Calculated properties

monoclinic ordered ZnS0.5Se0.5 in Cm ((100) biaxial strain, ε = -0.5%) was studied in Stillinger-Weber (force field), where its mean atomic volume equals 21.3 Å³ per atom.
Within PBE, tetragonal Zr2SnCaO6 in P4/mmm (4 GPa) is found to have a mean atomic volume of 14.1 Å³ per atom.
monoclinic NbTa2CN2 in Pm (uniaxially strained by +2.25% along [010]) was studied in MACE-MPA-0 (machine-learned potential), where its mean atomic volume equals 11.8 Å³ per atom.
Within PBEsol, tetragonal ordered SnS0.5Se0.5 in P4/mmm is found to have a mean atomic volume of 25.0 Å³ per atom.
trigonal ordered CdSe0.5Te0.5 in P3m1 was studied in PBE, where its mean atomic volume equals 33.1 Å³ per atom.
Within PET-OMat-S (machine-learned potential), D03 AlFe3 (10 GPa) is found to have a mean atomic volume of 10.8 Å³ per atom.
tetragonal NbZrSr2O6 in P4/mmm (8 GPa) was studied in PBE, where its mean atomic volume equals 13.4 Å³ per atom.
Within PBEsol, orthorhombic Zr2HfPb3O9 in Cmmm is found to have a mean atomic volume of 14.1 Å³ per atom.
Pd3Cd3Al2 in Pmm2 was studied in PBE, where its mean atomic volume equals 17.3 Å³ per atom.
orthorhombic V3HfSi8 in Amm2 was studied in PBE, where its mean atomic volume equals 14.0 Å³ per atom.
TiWTe8 in P422 was studied in MACE-MPA-0 (machine-learned potential), where its mean atomic volume equals 29.1 Å³ per atom.
Within optB88-vdW, rhombohedral Al2Li3 in R-3m is found to have a mean atomic volume of 16.2 Å³ per atom.
tetragonal Si2GeC in P-4m2 (uniaxially strained by -1.6% along [110]) was studied in LDA, where its mean atomic volume equals 14.7 Å³ per atom.
rhombohedral AgLaO2 in R-3m was studied in PBE+SOC, where its mean atomic volume equals 19.7 Å³ per atom.
Within r2SCAN+D3(BJ), orthorhombic GaB5N3P3 in Amm2 is found to have a mean atomic volume of 14.8 Å³ per atom.
Within vdW-DF2, hexagonal ZnTi4SiC2 in P-6m2 is found to have a mean atomic volume of 14.2 Å³ per atom.
orthorhombic ZnAg6Si in Pmm2 was studied in PBE, where its mean atomic volume equals 17.1 Å³ per atom.
orthorhombic Cr5W3 in Cmm2 was studied in PET-OMat-S (machine-learned potential), where its mean atomic volume equals 13.5 Å³ per atom.
Within PBEsol, hexagonal TiTa2N3 in P-6 is found to have a mean atomic volume of 10.9 Å³ per atom.
CSi2 in I4/mmm was studied in LDA, where its mean atomic volume equals 15.6 Å³ per atom.
Measurements on unstrained Mg3As2 (Pn-3m) find a volume of 22.70 Å³/atom (diffraction). beta-Mg3As2 in P-3m1 (+2% biaxial strain in the (10-10) plane) was studied in PBE, where its mean atomic volume equals 22.1 Å³ per atom.
orthorhombic Pb3Cu2FeCa3 in Imm2 was studied in PBE, where its mean atomic volume equals 23.9 Å³ per atom.
cubic WCdSr2O6 (2 GPa) was studied in PBE, where its mean atomic volume equals 14.1 Å³ per atom.
trigonal SnInAu2Ni in P3m1 (3 GPa) was studied in PET-MAD-S 1.6 (machine-learned potential), where its mean atomic volume equals 19.1 Å³ per atom.